First-principles data

formula  symmetry  case  lab value  theory  remark  computed widest DOS gap near the Fermi level E_F [eV]  computed energy gap between occupied and unoccupied states [eV]
Cd4Hg2S5Se  Cm  sulfur-site tellurium (site 1 of 5), 1/15 substitution  -  HSE03  -  1.125  1.125
Rb4Pd3Ni3S8  C2  neutral nickel antisite on the palladium site (site 3 of 3), supercell of 36 atoms  -  HSE06  -  2.249  2.249
Sc2InAlO6  R3  -  -  r²SCAN  -  4.533  4.533
β-H2CdO2  -  -  H2CdO2 (P-3m1): band gap 4.45 eV (nanostructure, 40 nm, optical absorption)  HSE06  -  3.415  3.415
α-trizinc diphosphide  -  phosphorus-site carbon (site 3 of 3), 1/16 substitution  undoped Zn3P2 (tetragonal, P42/nmc): band gap 1.5 eV (direct)  PBE+D3(BJ)  -  0.473  0.000
aluminum orthoniobate (AlNbO4)  Pbcn  -  -  HSE06  -  4.247  4.247
Pb5Sn2S4Se3  C2  neutral interstitial lead, supercell of 28 atoms  -  HSE03  -  0.385  0.385
SnSi3C4  P-43m  tin-site aluminum, 1/8 substitution  -  r2SCAN+D3(BJ)  -  2.007  0.000
8H-carborundum  -  carbon-site nitrogen (site 1 of 4), 12.5% N doping  undoped SiC (8H, P63mc): band gap 2.86 eV (indirect, exciton gap)  LDA  -  0.864  0.000
Si7Ge  Cm  neutral germanium antisite on the silicon site (site 7 of 7), supercell of 32 atoms  -  r²SCAN  -  0.531  0.531
laitakarite (Bi4Se3)  -  neutral bismuth vacancy (next to 6 Se), supercell of 28 atoms  -  LDA  -  0.273  0.000
beta-indium(II) selenide  P63/mmc  neutral selenium vacancy, (0001)-oriented, in-plane biaxial strain of -4.5%, supercell size 32 atoms  undoped InSe (P63/mmc): band gap 1.28 eV  LDA  -  0.576  0.576
SnSi4Ge5  Cm  B substituting for Si (site 4 of 4), 1 in 12  -  PBEsol  -  0.212  0.000
CdSc2O4  R3m  cadmium-site zinc (4-fold site), 1/4 substitution  -  HSE06  -  4.758  4.758
WSSe  P-6m2  selenium-site tellurium (site 2 of 2), 1/16 substitution  WSSe (P3m1): optical gap 1.89 eV (film, 1 layer, 4 K, reflectance contrast and photoluminescence)  GFN1-xTB (tight binding)  doubtful: it relaxed to a cell whose proportions differ from the given one's by over 8%  0.805  0.805
SnSiO4  Cmmm  -  -  HSE06  -  4.016  4.016
Sc4InN5  R-3m  -  -  PBEsol  -  0.376  0.376
In2Ga2Se3Te  P3m1  I substituting for Te, 1 in 4  -  PBE+D3(BJ)  -  0.282  0.000
LaYAl2O6  Imm2  neutral yttrium antisite on the lanthanum site, supercell of 60 atoms  -  HSE06+D3(BJ)-ATM  -  5.804  5.804
Rb3KH2F2  I4/mmm  -  -  HSEsol  -  4.389  4.389
TiSnS3Se  P3m1  -  -  HSE06  -  0.808  0.808
Cd4Te3Se  R3m  neutral cadmium vacancy (site 2 of 2), (111)-oriented, in-plane biaxial strain of -3%, supercell size 32 atoms  -  PW91  -  0.640  0.000
SnSiC2  P3m1  silicon-site germanium (site 1 of 3), 1/9 substitution  -  PBEsol0  -  2.224  2.224
KNaLi2Se2  P4mm  at a (001) biaxial strain of +1%  -  HSE06  -  3.074  3.074